Computed values

crystal, space group, system, functional, mean atomic volume [Å³/atom], observed
Cr2Ta2C3, "R-3m, #166", spin-paired calculation, r2SCAN meta-GGA, 10.7, -
ZnMoTi2, "P4/mmm, #123", -, r2SCAN meta-GGA, 15.7, -
Ba3Bi5, Fdd2, -, DFT (PBEsol), 37.6, -
Cs2GeI4, "I4/mmm, #139", -, r2SCAN+rVV10, 46.0, -
HgCaO2, "R-3m, #166", -, HSE06+D3, 16.8, -
Rh2MgGe, "Fm-3m, #225", -, r2SCAN meta-GGA, 13.8, -
TbLiS2, "R-3m, #166", -, r2SCAN meta-GGA, 20.6, -
ReW4, "Fmmm, #69", -, r2SCAN meta-GGA, 15.7, -
W8Sn7PtO32, "C2, #5", -, r2SCAN meta-GGA, 13.7, -
SrAcRh, Pmmn, -, rev-vdW-DF2, 35.5, -
Ga2Au2ZrCa, "P-6m2, #187", -, r2SCAN meta-GGA, 20.2, -
Mg4HgS5, I4/m, -, r2SCAN meta-GGA, 18.5, -
Bi16Al31CoP16, "C2, #5", -, r2SCAN+rVV10, 25.3, -
TlZr3S, "Cmcm, #63", -, r2SCAN meta-GGA, 21.2, -
Ga2Th, "I4_1/amd, #141", -, r2SCAN meta-GGA, 22.2, volume 22.10 Å³/atom (diffraction)
ZnCuKTe2, "I-4m2, #119", -, HSE06 hybrid DFT, 27.9, -